When Co substituting for Cu in Cu2MnGeSe4 (I-42m) (1 in 8) is calculated with GGA-PBEsol, the unit-cell edge length a is 5.601 Å, the c is 11.00 Å, the ⟨d⟩ from the doped site to its 4 NNs is 2.317 Å and the relative change in volume per atom is -0.092 %.
We ran r²SCAN on Ta2MgS4 (Imm2, no. 44) and found that its unit-cell edge length a is 3.345 Å, its cell length b is 13.38 Å and its c is 5.733 Å.
We ran r²SCAN on the Fe_{Al} defect in AlNb2C MAX phase (P63/mmc, no. 194) (12.5% Fe doping) and found that its unit-cell edge length a is 3.104 Å, its c is 13.95 Å, its ⟨d⟩ from the doped site to its 12 NNs is 2.986 Å and its relative change in volume per atom is 0.093 %.
We ran HSE on PdK2S2 (Cmc21, no. 36) and found that its unit-cell edge length a is 3.621 Å, its cell length b is 11.62 Å, its c is 11.93 Å, its calculated density is 3.292 g/cm3, its average nearest-neighbor distance is 2.700 Å and its shortest interatomic distance d_min is 2.373 Å.
We ran r²SCAN on the Pt_{Pd} defect (next to 2 Ge and 9 Pd) in Pd5Ge (C2/m, no. 12) (1/30 substitution) and found that its unit-cell edge length a is 5.539 Å, its cell length b is 7.724 Å, its c is 8.472 Å, its ⟨d⟩ from the doped site to its 11 NNs is 2.780 Å and its relative change in volume per atom is 0.084 %.
When the In_{Nb} defect in D022 Al3Nb (I4/mmm, no. 139) (11.1% In doping) is calculated with r²SCAN, the unit-cell edge length a is 3.881 Å, the c is 8.531 Å, the ⟨d⟩ from the doped site to its 12 NNs is 2.900 Å and the relative change in volume per atom is 1.896 %.
When Ca2ZnGa4Al3 (C222) is calculated with r²SCAN, the unit-cell edge length a is 5.999 Å, the cell length b is 6.023 Å and the c is 10.92 Å.
We ran r²SCAN on the C_{N} defect (next to 6 Mo) in AlMoTiN (P-3m1, no. 164) (1/8 substitution) and found that its unit-cell edge length a is 2.938 Å, its c is 13.82 Å, its ⟨d⟩ from the doped site to its 6 NNs is 2.122 Å and its relative change in volume per atom is 0.600 %.
We ran GGA-PBEsol on Ba3Ti2PbO9 (Amm2) and found that its unit-cell edge length a is 12.03 Å, its cell length b is 5.856 Å and its c is 5.917 Å.
We ran r²SCAN on the P_{Cu} defect in stannite-type SnCdCu2Se4 (12.5% P doping) and found that its unit-cell edge length a is 5.836 Å, its c is 11.77 Å, its ⟨d⟩ from the doped site to its 4 NNs is 2.626 Å and its relative change in volume per atom is 1.955 %.
We ran r²SCAN on BiSn3Cu4 (Pmm2, no. 25) and found that its unit-cell edge length a is 4.201 Å, its cell length b is 5.052 Å and its c is 7.292 Å.
When β-As2Te3 is calculated with r2SCAN+D3(BJ), the unit-cell edge length a is 4.045 Å and the c is 29.73 Å. Experiment gives it a = 4.047, c = 29.492 Å (300 K, powder diffraction).